Computed values

At the r²SCAN+D4 level, a 2D sheet of SSb$_{2}$SeTe (R3m) (3-layer) (remark: doubtful) shows an ionization energy of 4.96 eV. According to GGA-PBE, the (11$\bar{2}$0) facet of ordered Sr$_{0.5}$Ca$_{0.5}$Br$_{2}$ (R$\bar{3}$m) (film 5.2 angstroms in thickness) has an ionization energy of 6.22 eV. At the RPBE level, an atomically thin sheet of MoSTe (R3m) (1 ML) (remark: doubtful) shows an ionization energy of 4.35 eV. At the optB88-vdW level, the (11$\bar{2}$0) facet of CdZn$_{4}$Se$_{3}$Te$_{2}$ (R3m) (film 6.2 angstroms in thickness) shows an ionization energy of 5.54 eV. According to GGA-PBEsol, the (11$\bar{2}$0) facet of MgCd$_{3}$Se$_{2}$Te$_{2}$ (P3m1) (film 11.3 angstroms in thickness) has an ionization energy of 5.50 eV. According to GGA-PBE, the (100) facet of SrBr$_{2}$ (Pnma) (film 11.5 angstroms in thickness) has an ionization energy of 6.79 eV. According to r²SCAN, a sheet of PtZrSnSe6 has an ionization energy of 6.08 eV. At the DFT-LDA level, an atomically thin sheet of δ-GaSe (P6$_{3}$mc) (4L) (remark: doubtful) shows an ionization energy of 5.46 eV. In experiments on GaSe (P-6m2), the ionisation energy is 5.4 eV (ultraviolet photoemission in ultrahigh vacuum). At the PBE+D3(BJ) level, a sheet of GaGeTe (R-3m) (2 layers) shows an ionization energy of 4.66 eV. According to GGA-PBE, the (11-20) surface of GaAlO3 (R3c) (7.4 Å film) has an ionization energy of 7.04 eV. At the GGA-PBEsol level, the (11$\bar{2}$0) facet of O3-NaScO$_{2}$ (R$\bar{3}$m) (film 6.3 angstroms in thickness) shows an ionization energy of 4.67 eV. At the r²SCAN+D3(BJ)-ATM level, the (11$\bar{2}$0) facet of Ga$_{2}$AlP$_{2}$As (P3m1) (film 3.9 angstroms in thickness) shows an ionization energy of 5.87 eV. At the PBE+D3(BJ) level, the (110) facet of 3C-SiC (F$\bar{4}$3m) (H-passivated thin film, t = 10.8 Å) shows an ionization energy of 5.08 eV. According to HSE, the (100) surface of Pb5Se3Te2 (C2/m) (12.9 Å film) has an ionization energy of 5.04 eV. According to GGA-PBE, an atomically thin sheet of Mo$_{3}$SeS$_{5}$ (remark: doubtful) has an ionization energy of 5.98 eV. At the r²SCAN level, the (100) facet of ordered InP$_{0.8}$As$_{0.2}$ (I$\bar{4}$m2) (film 4.2 angstroms in thickness) shows an ionization energy of 5.50 eV. At the PBE+D3(BJ) level, the (110) facet of In$_{2}$Si$_{2}$O$_{7}$ (C2/m) (film 15.4 angstroms in thickness) shows an ionization energy of 7.38 eV. According to GGA-PBE, a (0001) surface slab of LaCl$_{3}$ (thickness ~9 Å, F replacing the outermost Cl atoms) has an ionization energy of 6.87 eV. At the GGA-PBEsol level, the (001) facet of γ-SnF$_{2}$ (film 12.4 angstroms in thickness) shows an ionization energy of 5.73 eV. According to GGA-PBEsol, the (001) facet of YNbO$_{4}$ (P2$_{1}$) (film 15.8 angstroms in thickness) has an ionization energy of 3.57 eV. At the HSE06@PBE level, an atomically thin sheet of In$_{3}$GaTeSe$_{3}$ (Cm) (2L) (remark: doubtful) shows an ionization energy of 5.99 eV. At the rev-vdW-DF2 level, a sheet of GeSb2STe3 (R3m) (1 layer) (remark: doubtful) shows an ionization energy of 5.41 eV. According to r²SCAN, a sheet of B3P2N (Cmcm) (1 layer) has an ionization energy of 4.53 eV. At the HSE level, an atomically thin sheet of ZrS$_{2}$ shows an ionization energy of 6.91 eV.